Calculated properties

Within r2SCAN+D3(BJ), C$_{3}$Te$_{2}$ (#64) (at 2 GPa) is found to have a mean density of states in a window of roughly ±0.4 eV centred on E$_{F}$ of 0.212 states/eV per atom.

Within r2SCAN+rVV10, Cr4InGa (P4/nmm) (remark: doubtful: the cells may be in different spin or electronic states, so their differences needn't come from the stated change) is found to have a mean density of states in a window of roughly ±0.4 eV centred on E$_{F}$ of 0.501 states/eV per atom.

Ti$_{2}$NbNi$_{3}$Cu$_{3}$Al$_{3}$ (#44) (at 10 GPa) was studied in optPBE-vdW, where its mean density of states in a window of roughly ±0.4 eV centred on E$_{F}$ equals 0.364 states/eV per atom.

Within rev-vdW-DF2, Nb$_{3}$SnS$_{5}$Se$_{3}$ (#156) (at 1 GPa) is found to have a mean density of states in a window of roughly ±0.4 eV centred on E$_{F}$ of 0.504 states/eV per atom.

Within PBEsol, La5ZnPb3 (P63/mcm) (+1.6% biaxial strain in the (0001) plane, other dimensions held) is found to have a mean density of states in a window of roughly ±0.4 eV centred on E$_{F}$ of 1.143 states/eV per atom, an E$_{strained}$ − E$_{unstrained}$ of 6.639 meV/atom and a mean in-plane stress (negative in compression) of 2.114 GPa.

ScTi$_{2}$B$_{6}$ (#191) (lattice parameters set to ScV$_{2}$B$_{6}$ values) was studied in r²SCAN, where its mean density of states in a window of roughly ±0.4 eV centred on E$_{F}$ equals 0.177 states/eV per atom, its VRH shear modulus G equals 294.5 GPa, its Young's modulus (Voigt–Reuss–Hill average) equals 666.7 GPa, its C$_{11}$ equals 739.8 GPa, its C$_{12}$ equals 76.54 GPa and its C$_{13}$ equals 138.7 GPa.

Within GFN1-xTB (tight binding), Ge3Si2C (P3m1) (-1% biaxial strain in the (10-10) plane) is found to have a mean density of states in a window of roughly ±0.4 eV centred on E$_{F}$ of 0.201 states/eV per atom, an E$_{strained}$ − E$_{unstrained}$ of 1.587 meV/atom and a mean in-plane stress (negative in compression) of -1.211 GPa.

SrMn7O12 (Im-3) (-2% biaxial strain in the (001) plane) was studied in PBEsol (remark: doubtful: two programs disagree under PBEsol), where its mean density of states in a window of roughly ±0.4 eV centred on E$_{F}$ equals 0.386 states/eV per atom.

Within HSE06, HfNbCrN$_{3}$ (#5) is found to have a mean density of states in a window of roughly ±0.4 eV centred on E$_{F}$ of 0.281 states/eV per atom, a spin polarization around the Fermi energy of 12.49 % and a largest atomic spin magnetic moment of 2.842 μB.

Within LDA, In$_{3}$Al$_{4}$P$_{4}$Bi$_{3}$ (#160) is found to have a mean density of states in a window of roughly ±0.4 eV centred on E$_{F}$ of 0.299 states/eV per atom.

Sb$_{3}$Te$_{3}$O (#176) was studied in HSE06 (remark: doubtful), where its mean density of states in a window of roughly ±0.4 eV centred on E$_{F}$ equals 0.245 states/eV per atom.

Cu$_{3}$Co$_{4}$Ni$_{5}$ (#25) (at 20 GPa) was studied in PBEsol, where its mean density of states in a window of roughly ±0.4 eV centred on E$_{F}$ equals 1.246 states/eV per atom, its spin polarization around the Fermi energy equals -58.30 % and its largest atomic spin magnetic moment equals 1.605 μB.

Mn$_{3}$Al$_{5}$ (#65) ((001) plane strained biaxially by +1.5%) was studied in AM05, where its mean density of states in a window of roughly ±0.4 eV centred on E$_{F}$ equals 0.562 states/eV per atom and its largest atomic spin magnetic moment equals 2.439 μB.

Ce$_{2}$NOCl (#10) was studied in PBEsol, where its mean density of states in a window of roughly ±0.4 eV centred on E$_{F}$ equals 2.408 states/eV per atom, its spin polarization around the Fermi energy equals 72.80 %, its largest atomic spin magnetic moment equals 0.769 μB and its relative energy taking the P3m1 atomic ordering with 100% unlike-species pairs as zero equals 0.001 meV/atom.

Within HSEsol, CrMoP$_{2}$ (#187) (P-6m2 ordering, 19% unlike pairs) is found to have a mean density of states in a window of roughly ±0.4 eV centred on E$_{F}$ of 0.325 states/eV per atom.

Within PBEsol, Mg$_{3}$TaO$_{4}$ (#65) is found to have a mean density of states in a window of roughly ±0.4 eV centred on E$_{F}$ of 0.302 states/eV per atom.

Cu2SiTe3 (Cm) was studied in WC, where its mean density of states in a window of roughly ±0.4 eV centred on E$_{F}$ equals 0.324 states/eV per atom.

Pb$_{3}$CdSe$_{4}$ (#139) (I4mm ordering) was studied in PBEsol, where its mean density of states in a window of roughly ±0.4 eV centred on E$_{F}$ equals 0.099 states/eV per atom and its energy relative to the P4/mmm ordering equals 1.681 meV/atom.

Experiment gives Cr2Se3 (R-3) an ordered moment of 2.6 μB (for Cr, 6.5 K, quoted from the magnetic structure study of Adachi et al.). Within r²SCAN, chromium sesquiselenide (Cr$_{2}$Se$_{3}$) (#163) is found to have a mean density of states in a window of roughly ±0.4 eV centred on E$_{F}$ of 0.161 states/eV per atom, a spin polarization around the Fermi energy of 89.20 % and a largest atomic spin magnetic moment of 3.245 μB.

Within HSE06, CsUZrTe$_{5}$ (#51) (+1.5% shear deformation between [001] and [010]) is found to have a mean density of states in a window of roughly ±0.4 eV centred on E$_{F}$ of 0.234 states/eV per atom, a spin polarization around the Fermi energy of 9.57 % and a largest atomic spin magnetic moment of 1.996 μB.

LaPdAl (Pnma) was studied in v2-sregTM, where its mean density of states in a window of roughly ±0.4 eV centred on E$_{F}$ equals 0.498 states/eV per atom.

Within optB88-vdW, Ti$_{2}$FePd$_{9}$ (#123) is found to have a mean density of states in a window of roughly ±0.4 eV centred on E$_{F}$ of 0.606 states/eV per atom, a spin polarization around the Fermi energy of -28.79 % and a largest atomic spin magnetic moment of 3.387 μB.

Mg$_{8}$Pt$_{4}$Pd$_{2}$ZnAu (#10) was studied in LDA, where its mean density of states in a window of roughly ±0.4 eV centred on E$_{F}$ equals 0.345 states/eV per atom.

Within r2SCAN+SOC, Cr3PtN (P-4m2) is found to have a mean density of states in a window of roughly ±0.4 eV centred on E$_{F}$ of 0.724 states/eV per atom, a largest atomic spin magnetic moment of 2.580 μB and a largest orbital moment magnitude on any atom of 0.016 μB.

Within PBEsol, Sc$_{9}$Al$_{3}$N$_{2}$ (#164) ((0001) plane strained biaxially by +1.5%) is found to have a mean density of states in a window of roughly ±0.4 eV centred on E$_{F}$ of 0.774 states/eV per atom, an E$_{strained}$ − E$_{unstrained}$ of 5.267 meV/atom and a mean in-plane stress (negative in compression) of 3.095 GPa.

Ti$_{2}$Rh$_{2}$Co$_{2}$ZnAl (#42) was studied in r²SCAN, where its mean density of states in a window of roughly ±0.4 eV centred on E$_{F}$ equals 0.583 states/eV per atom and its relative energy taking the P-4m2 atomic ordering with 100% unlike-species pairs as zero equals 61.61 meV/atom.

Y$_{3}$Sc$_{2}$SiTe$_{5}$ (#12) was studied in r2SCAN+D3(BJ), where its mean density of states in a window of roughly ±0.4 eV centred on E$_{F}$ equals 0.292 states/eV per atom.

Within PBEsol, ZrB2C (R-3m) (on the lattice of UB2C) is found to have a mean density of states in a window of roughly ±0.4 eV centred on E$_{F}$ of 0.313 states/eV per atom.

HfNb$_{6}$C$_{2}$N$_{5}$ (#44) was studied in r2SCAN+SOC, where its mean density of states in a window of roughly ±0.4 eV centred on E$_{F}$ equals 0.402 states/eV per atom.

HfTi$_{2}$PdNi$_{3}$P$_{4}$ (#6) was studied in vdW-DF, where its mean density of states in a window of roughly ±0.4 eV centred on E$_{F}$ equals 0.377 states/eV per atom.

Ba$_{3}$Sr$_{3}$Ir$_{3}$Al$_{2}$Ga (#8) was studied in r2SCAN+D3(BJ)-ATM+SOC, where its mean density of states in a window of roughly ±0.4 eV centred on E$_{F}$ equals 0.764 states/eV per atom.

NiVO4 (C2/m) (+1.5% uniaxial strain along [010]) was studied in r2SCAN+rVV10, where its mean density of states in a window of roughly ±0.4 eV centred on E$_{F}$ equals 0.199 states/eV per atom, its spin polarization around the Fermi energy equals 95.75 % and its largest atomic spin magnetic moment equals 0.932 μB.